First-principles data

NbRb2SeCl5 (I4mm) / r²SCAN+D3(BJ) (remark: doubtful) / electron effective mass 1.92 electron masses
AlNb2Zr (P4/mmm) / r²SCAN+SOC (remark: doubtful) / mean Fermi velocity 3.546 10⁵ m/s
AuNbTi (P4/nmm) / SCAN+rVV10 / formation energy -0.43 eV per atom
NbTi2Si2 (P4/mbm), -3% strain applied along the [110] axis / PBEsol / volume 14.8 Å³ per atom
Zn3Be3S5Se (P3m1), -1% (0001) biaxial strain / PBEsol / energy relative to the unstrained cell 1.849 meV/atom / mean in-plane stress, positive in tension -1.752 GPa
Sc3Sb2Se (P-3m1) / SCAN / formation energy -1.28 eV per atom
SnWO4 (Pnna), +1.5% (001) biaxial strain / PBEsol / energy relative to the unstrained cell 2.832 meV/atom / mean in-plane stress, positive in tension 2.146 GPa
InK2CsCl4 (P2/m), with the lattice vectors of RbK2InCl4 / r²SCAN (remark: without LO-TO splitting) / highest zone-center phonon 172 cm⁻¹
SZO (Pnma), shear strain of +4.5% between the [010] and [100] directions / HSE06 / calculated smallest direct gap 5.251 eV
silver orthophosphate (P-3m1), +1% strain applied along the [11-20] axis / PET-OMAD-S (machine-learned potential) (remark: without LO-TO splitting) / highest zone-center phonon 967 cm⁻¹
ScAlN2 (I41/amd), -4.5% biaxial strain in the (110) plane, other dimensions held / r²SCAN / energy relative to the unstrained cell 89.18 meV/atom / mean in-plane stress, positive in tension -34.71 GPa
VReS3Se (P3m1) / HSEsol / calculated band gap 0.00 eV
CaSrNBr (P-3m1) / PET-OMat-S (machine-learned potential) / formation energy -1.42 eV per atom
K3Ag3Sb2 (R-3m) / r²SCAN (remark: without LO-TO splitting) / highest zone-center phonon 200 cm⁻¹
InSrN (P4/nmm) / r²SCAN+rVV10 / volume 20.5 Å³ per atom
selenium(IV) oxide (C2/c) / rev-vdW-DF2 / volume 15.6 Å³ per atom; vs experiment: SeO2 (P42/mbc): volume 14.58 Å³/atom (139 K, diffraction)
ordered In1.5Ga1.5N2Sb (P3m1) / PET-MAD-S 1.6 (machine-learned potential) (remark: without LO-TO splitting) / highest zone-center phonon 655 cm⁻¹
BiAgFr2Br3Cl3 (Fmm2) / PET-MAD-S 1.6 (machine-learned potential) / volume 33.9 Å³ per atom
MgV2S6 (C2/m) / HSE06 / calculated band gap 1.47 eV
AgZn2AlSe4 (I-42m) / PBEsol / elastic Debye temperature 249.2 K
Hf3In3Al2 (P-62m) / vdW-DF3-opt2 / formation energy -0.20 eV per atom
BiAgMg (P4/nmm) / r²SCAN / density 7.998 g/cm³ / mean distance to the nearest neighbour 2.974 Å / lattice constant a 4.524 Å / lattice constant c 6.921 Å / mean distance from the Bi site to its 9 nearest neighbours 3.102 Å
rhenium (Pm-3n) / AM05 / density of states within about 0.2 eV of the Fermi level 1.020 states/eV per atom
Mo5Ta3 (Im-3m) / PBEsol / bulk modulus 257 GPa
Cu2SOH2 (Pmn21) / PBEsol (remark: doubtful) / mean electronic relative permittivity 5.660 / long-wavelength refractive index (mean over directions) 2.379
PdKCsC2 (P3m1), with the lattice vectors of RbKPdC2 / HSE06 / calculated band gap 2.66 eV
ordered Al0.75In0.25Se (Pm-3m), +1.6% [110] uniaxial strain, lateral dimensions fixed / PBEsol / mean distance to the nearest neighbour 2.762 Å / shortest distance from Al to its first shell of neighbours 2.762 Å / longest distance from Al to its first shell of neighbours 2.784 Å
Pt2Nb (Immm), shear strain of +3% between the [100] and [001] directions / PBEsol / density of states within about 0.2 eV of the Fermi level 0.533 states/eV per atom / mean Fermi velocity 6.263 10⁵ m/s / energy relative to the unstrained cell 3.622 meV/atom / shear stress 2.490 GPa
ZnTiSc (P4/nmm) / r²SCAN / volume 18.3 Å³ per atom
Ta3Si4 (I4/mmm) / HSE06 / formation energy -0.40 eV per atom
InGaPSb (P2221) / revPBE0 / volume 27.5 Å³ per atom
NbKO2 (R3m) / r²SCAN (remark: without LO-TO splitting) / highest zone-center phonon 634 cm⁻¹